DFT results

w-boron nitride (P6$_{3}$mc) by PBE0@PBE → theoretical smallest direct gap 10.66 eV [experimental value: BN (hexagonal (layered), P63/mmc): smallest direct gap 6.42 eV (film, 300 K, photocurrent excitation spectroscopy)]
orthorhombic SrPbSn$_{2}$O$_{6}$ (Pmm2) by DFT-PBE → volume 14.0 Å³ per atom
monoclinic Hf$_{2}$Zr$_{3}$Ti$_{2}$N$_{7}$ (C2/m) by SevenNet-0 (machine-learned potential) → formation energy -1.74 eV per atom
rhombohedral Ni$_{3}$Fe (R$\bar{3}$m), under biaxial strain of +1% in the (11$\bar{2}$0) plane, other dimensions fixed by DFT-PBEsol → density of states within about 0.2 eV of the Fermi level 1.218 states/eV per atom, mean Fermi velocity 2.672 10⁵ m/s, spin polarisation near the Fermi level -67.51 %, largest spin moment on one atom 2.471 μB, energy relative to the unstrained cell 3.087 meV/atom, mean in-plane stress, positive in tension 4.898 GPa [experimental value: unstrained Ni3Fe (Cu3Au type, Pm-3m): ordered moment 2.97 μB (for Fe, ordered, neutron diffraction)]
GaY2N3 (P3m1) by DFT-r2SCAN → mean electron effective mass 0.22 electron masses
rhombohedral SrCaO$_{2}$ (R$\bar{3}$m) by rigid-ion Morse (force field) → bulk modulus 95 GPa
monoclinic Sn$_{4}$Se$_{5}$S$_{3}$ (Cm), under biaxial strain of +2% in the (010) plane, other dimensions fixed by DFT-r2SCAN (remark: doubtful) → hole mass (harmonic mean over directions) 0.722 m_e
Ru3Co6Cu5 (P3m1), +0.5% uniaxial strain along [0001] by DFT-PBEsol → volume 11.5 Å³ per atom
monoclinic YSc$_{6}$AlN$_{8}$ (C2/m), uniaxial [001] strain of +1.6%, laterally clamped by PET-OMAD-S (machine-learned potential) → energy relative to the unstrained cell 3.347 meV/atom, uniaxial stress, positive in tension 5.757 GPa
tetragonal In$_{2}$NSb (P4/mmm) by DFT-PBE → formation energy 0.81 eV per atom
wurtzite indium(III) antimonide, +0.75% uniaxial deformation along [1$\bar{1}$00] by PET-OMAD-S (machine-learned potential) → lowest optical phonon at the zone centre (negative if imaginary) 33.07 cm⁻¹
tetragonal TiSi$_{5}$N$_{8}$ (I$\bar{4}$) by DFT-PBEsol → formation energy -1.16 eV per atom
TlGa3AlP5 (R3m) by PET-MAD-S 1.6 (machine-learned potential) → bulk modulus 74 GPa
orthorhombic Pb$_{4}$SnSeTe$_{4}$ (Imm2), +1.2% uniaxial deformation along [001] by LAK → theoretical band gap 0.83 eV
monoclinic TiNbGe$_{2}$Si$_{2}$ (C2), (100) biaxial strain, ε = +1.6% by revPBE → density of states within about 0.2 eV of the Fermi level 0.315 states/eV per atom
monoclinic AlGaPSb (Pm) by DFT (LDA) → formation energy -0.27 eV per atom
YCoP (P63/mmc) by DFT-PBE → formation energy -1.08 eV per atom
orthorhombic VTiO$_{4}$ (Cmmm) by DFT (LDA) → net magnetic moment 0.17 μB per atom
cubic V$_{4}$Co$_{7}$Ge$_{6}$ (Im$\bar{3}$m) by DFT (LDA) → theoretical band gap 0.00 eV
NaAgCl2 (P4/mmm), +0.8% biaxial strain in the (110) plane by DFT-PBEsol → lattice constant a 3.895 Å, lattice constant c 5.531 Å, density 3.993 g/cm³, mean distance to the nearest neighbour 2.734 Å, shortest distance from Na to its first shell of neighbours 2.734 Å, longest distance from Na to its first shell of neighbours 2.774 Å
cubic Cs$_{3}$LuBr$_{6}$ (Fm$\bar{3}$m), under 1 GPa by RPBE → mean electron effective mass 0.36 electron masses
trigonal stannic oxide (SnO$_{2}$) (P$\bar{3}$m1) by r2SCAN+SOC → theoretical band gap 2.43 eV [experimental value: SnO2 (P42/mnm): band gap 3.47 eV (298 K)]
TiMo2SnS8 (C2/m), +1.6% biaxial strain in the (001) plane, other dimensions held by DFT-r2SCAN → density of states within about 0.4 eV of the Fermi level 0.489 states/eV per atom, energy relative to the unstrained cell 3.736 meV/atom, mean in-plane stress, positive in tension 1.971 GPa
GaAlAs2 (P3m1), +2% biaxial strain in the (0001) plane by AM05 → energy relative to the unstrained cell 8.479 meV/atom, mean in-plane stress, positive in tension 2.972 GPa
L11 PdPt by DFT-PBEsol → density of states within about 0.2 eV of the Fermi level 1.838 states/eV per atom, mean Fermi velocity 3.484 10⁵ m/s
Zr$_{2}$SSe$_{3}$, ultrathin sheet by DFT (LDA) → electron affinity 5.82 eV
trigonal Sc$_{2}$InGaO$_{6}$ (P$\bar{3}$m1), +1.5% uniaxial deformation along [11$\bar{2}$0] by DFT-PBE → lattice constant a 3.384 Å, lattice constant c 12.58 Å, density 4.864 g/cm³, mean distance to the nearest neighbour 2.071 Å, shortest distance from In to its first shell of neighbours 2.219 Å, longest distance from In to its first shell of neighbours 2.252 Å
rhombohedral Ga$_{7}$N$_{6}$As (R3m) by DFT-PBE → volume 13.1 Å³ per atom
orthorhombic Cu$_{6}$AlGa (Pmm2), under 15 GPa by r2SCAN+D3(BJ) → density of states within about 0.2 eV of the Fermi level 0.276 states/eV per atom
rhombohedral Ga$_{7}$P$_{6}$As (R3m) by DFT-PBEsol (remark: doubtful) → mean electron effective mass 0.30 electron masses
CdSe (Fm-3m), started as Pnma by PBE+D3(BJ) (remark: doubtful) → density of states within about 0.4 eV of the Fermi level 0.165 states/eV per atom
hcp Al (P63/mmc), -1% biaxial strain in the (0001) plane by DFT-PBEsol (remark: without LO-TO splitting) → highest zone-center phonon frequency 297 cm⁻¹